PBEsol predicts that Ga2AuPt3Mg4 (C2) has an atomic volume of 17.6 A^3/atom.

PBEsol+DMFT gives β-GaCo a largest screened d-shell local moment in the paramagnetic phase of 0.214 Bohr magnetons, a largest instantaneous d-electron local moment of 1.370 Bohr magnetons and a mass enhancement factor of 1.487.

PBEsol gives GaIn5S8 (I-4) (-2% [110] uniaxial strain) an atomic volume of 22.1 A^3/atom.

r2SCAN gives Ga3La2Y (P4/mmm) a theoretical VBM–CBM gap of 0.00 eV.

r2SCAN predicts that MnZr3O (Pm-3m) (-1% [110] uniaxial strain) (remark: without LO-TO splitting) has a highest phonon wavenumber at q = 0 (without LO–TO splitting) of 524 cm-1.

PBEsol predicts that corundum-type V2O3 (R-3c) (+2.4% uniaxial strain along [0001], other dimensions held) has a theoretical VBM–CBM gap of 0.00 eV. Measurements on unstrained V2O3 (C2/c) find a band gap of 0.6 eV (at an unstated temperature).

r2SCAN gives Ca2N2F (C2/c) (-2% biaxial strain in the (001) plane) an electronic DOS in a window of about ±0.2 eV centered on the Fermi energy of 0.270 states/eV per atom, an energy difference ΔE with respect to the unstrained lattice of 4.784 meV atom⁻¹ and an average in-plane stress (tensile positive) of -2.623 GPa.

HSE06 gives Pt5ScP (P4/mmm) a stiffness matrix element C33 of 384.4 GPa, a stiffness matrix element C44 of 53.05 GPa, a Poisson's ratio νH in the Hill approximation of 0.348, an isotropic aggregate VP of 4.537 km/s, a polycrystalline transverse sound velocity of 2.189 km/s and an elastic Debye temperature θD of 294.4 K.

rSCAN gives VO2 (Fm-3m) (on the lattice of CrO2) a total magnetic moment per atom of 0.33 Bohr magnetons per atom.

vdW-DF3-opt1 gives NiCuAl2 (I-4m2) an atomic volume of 12.4 A^3/atom.

r2SCAN+rVV10 gives WC-type MoP a ρλ along the c-axis of 9.159 10⁻¹⁶ Ω m².

BEEF-vdW predicts that Sr2Sb2O2S3 (C2/m) (-1.2% (001) biaxial strain) has an atomic volume of 22.4 A^3/atom.

r2SCAN gives PbZrO4 (Cmmm) a volumetric mass density of 7.419 g/cm3, an avg. NN distance rNN of 2.118 Å, a unit cell dimension a of 6.981 Å, a b-axis lattice constant of 7.022 Å, a c lattice constant of 3.309 Å and an average Pb-site bond length (6 nearest neighbors) of 2.175 Å.

WC gives In2ScYN4 (P2/m) a theoretical minimum direct band gap of 1.951 eV.

N12 predicts that Sn2TiWS8 (C2/m) has a heat of formation of -0.52 eV per atom.

r2SCAN gives alpha-SnS (pressurized to 1.5 GPa) a polycrystalline shear modulus in the Voigt-Reuss-Hill approximation of 22.31 GPa, a VRH-averaged elastic modulus E of 55.53 GPa, a Poisson's ratio νH in the Hill approximation of 0.244, an isotropic aggregate VP of 3.576 km/s and a polycrystalline transverse sound velocity of 2.080 km/s. Measurements on SnS (Pnma) find a shear modulus of 23.1 GPa (at room temperature, from the speeds of sound, on a sintered polycrystal). Measurements on SnS (Pnma) at ambient pressure find a Young's modulus of 39.6 GPa (ultrasonic pulse echo), a Poisson's ratio of 0.251 (polycrystal, 97% dense, ultrasonic longitudinal and transverse speeds), a longitudinal speed of sound of 3715 m/s (ultrasonic pulse echo) and a transverse speed of sound of 1701 m/s (ultrasonic pulse echo).

MACE-MPA-0 (machine-learned potential) predicts that Tl2SbBi (I-42d) (remark: without LO-TO splitting) has a highest phonon wavenumber at q = 0 (without LO–TO splitting) of 121 cm-1.

PBEsol predicts that InZr5 (P-62m) has a frequency of the lowest Γ-point optical mode (negative values denote imaginary frequencies) of 79.39 cm-1.

PBEsol gives TiNi2P2 (P-3m1) a bulk resistivity at room temperature of 21.3 uOhm cm.

DD-RSH-CAM gives Y2SrO4 (Fd-3m) (cell parameters taken from SrIn2O4) a theoretical minimum direct band gap of 7.564 eV. As measured, unstrained Y2SrO4 (Pnma) has a band gap of 6.1 eV (vacuum-ultraviolet reflectance).

HSE06 predicts that Al2MnSi (P63/mmc) has an atomic volume of 13.4 A^3/atom.

HSE06 predicts that AlZnSbTe (R3m) (+2% strain along the [1-100] axis, no transverse cell relaxation) has a theoretical VBM–CBM gap of 1.89 eV.

SevenNet-0 (machine-learned potential) predicts that CsK3H4O4 (P1) has an atomic volume of 15.8 A^3/atom.

BEEF-vdW predicts that α-PtTi (applied [100]–[010] shear of +1.12%) has an electronic DOS in a window of about ±0.2 eV centered on the Fermi energy of 1.095 states/eV per atom, a mean magnitude of the group velocity on the Fermi surface of 3.190 10⁵ m/s, an energy difference ΔE with respect to the unstrained lattice of 0.404 meV atom⁻¹ and a shearing stress of 0.715 GPa.

GLLB-SC predicts that CdPbSe2 (R-3m) has a reciprocal of the direction-averaged inverse hole effective mass of 0.515 m_e.

r2SCAN gives HfIrCu4 (F-43m) a bulk resistivity at room temperature of 36.0 uOhm cm.

LAK predicts that Sr3AsClBr2 (P4/mmm) has a CBM effective mass of 0.42 m_e.

r2SCAN gives PbTi2O2 (I4/mmm) a unit cell dimension a of 3.503 Å, a c lattice constant of 12.08 Å, a volumetric mass density of 7.506 g/cm3, an avg. NN distance rNN of 2.250 Å and a mean bond length at the Ti site for 4-fold coordination of 2.013 Å.

PBEsol gives OsRuP4 (P2/m) (on the lattice of OsRuAs4) a theoretical minimum direct band gap of 0.831 eV.

DD-r2SCANH+SOC gives Al3InPSb3 (R3m) (-2% [11-20] uniaxial strain) a theoretical minimum direct band gap of 0.905 eV.

TPSS predicts that Cs2Pb2STe2 (C2/m) has a theoretical VBM–CBM gap of 1.09 eV.

PET-OMAD-S (machine-learned potential) predicts that HgZnBe2S4 (P-42m) ((001) in-plane biaxial strain of +1%, no out-of-plane cell relaxation) (remark: without LO-TO splitting) has a highest phonon wavenumber at q = 0 (without LO–TO splitting) of 530 cm-1.